Compound	Symmetry	System	Method	Remark	Result	lab value
In3PAsSb	Imm2	(100) surface, 6.5 Å film	GGA-PBE	-	VBM depth below vacuum 4.66 eV	-
LaNiSi2	Cmcm	(001) surface, 6.1 Å film	DFT-LDA	-	work function 3.97 eV	-
tetragonal InAlN₂	I-42d	(110) surface plane, 8.3 Å thick	GGA-PBEsol	-	mean distance to the closest neighbouring atom 1.916 Å; distance between the top and bottom atomic planes of the slab 7.008 Å; separation of the closest pair of atoms 1.798 Å	-
monoclinic Ti₆TaVC₄	Cm	Hf dopant on a Ti site (Hf_{Ti}) (site 4 of 4), on 1 of 12 sublattice sites	GGA-PBE	-	density of states within about 0.4 eV of the Fermi energy 0.651 states/eV per atom	-
monoclinic Cd₄S₃Se	Cm	(010) surface plane, 8.5 Å thick	DFT-LDA	-	computed band gap Eg 1.60 eV	-
monoclinic GaAl₃Sb₂As₂	Pm	-	SCAN	doubtful: it includes the strain energy of another functional's geometry	alloy formation enthalpy from the Pm parent compounds GaAl₃Sb₄ and GaAl₃As₄ 24.79 meV per atom	-
Mg3Ru2	P4132	-	PET-OMAD-S (machine-learned potential)	-	atomic volume 16.3 Å3/atom	volume 16.63 Å³/atom (diffraction)
ZrTa	Cmmm	(010) surface, 7.2 Å film	EAM (force field)	-	surface energy σ 1.60 J m-2	-